Simulation summary

Crystal  Space group  System  measured  Theory  Remark  Result
HgSSnTe  Amm2, orthorhombic  -  -  rev-vdW-DF2  -  V/N 26.6 A^3/atom
O₆PbSrZr₂  P4/mmm, tetragonal  -  -  r²SCAN+rVV10  -  electron effective mass 0.82 m₀
CuNi₂Sn  R3m, rhombohedral  -2% biaxial strain parallel to (0001)  -  PBEsol  -  a-axis length 4.078 angstrom; unit cell dimension c 20.96 angstrom; density ρ 9.892 g/cc; average nearest-neighbor distance 2.502 angstrom; shortest Ni–neighbor distance in the first coordination shell 2.485 angstrom; first-shell Ni bond distance (max.) 2.965 angstrom
ordered Cd₀.₅Hg₀.₅Te  P3m1, trigonal  -  -  PET-MAD-S 1.6+D3(BJ) (machine-learned potential)  without LO-TO splitting  ω_max(Γ) 147 cm-1
Li3AlAs2Mo2O14  P-1  +1.2% uniaxial strain along [001]  Li3AlAs2Mo2O14 (P-1): a = 5.213, b = 5.426, c = 9.474 Å (single crystal, 298 K, single-crystal X-ray diffraction, on the paper's own axes)  PBE  -  a-axis length 5.255 angstrom; unit-cell parameter b 5.468 angstrom; unit cell dimension c 9.705 angstrom; density ρ 3.963 g/cc; average nearest-neighbor distance 1.800 angstrom; shortest Li–neighbor distance in the first coordination shell 2.061 angstrom
SSeW  P-6m2, hexagonal  under biaxial strain of +2% in the (0001) plane, other dimensions fixed  -  LDA  -  electron effective mass 0.42 m₀
ordered Ge₀.₃Si₀.₇  Imm2, orthorhombic  pressurized to 6 GPa  -  r2SCAN  -  V/N 19.7 A^3/atom
wurtzite CuCl  P63mc  -2% uniaxial strain along [11-20]  unstrained CuCl (sphalerite, F-43m): band gap = 3.4 eV (4.2 K, direct)  GFN1-xTB (tight binding)  -  calculated VBM–CBM gap 1.78 eV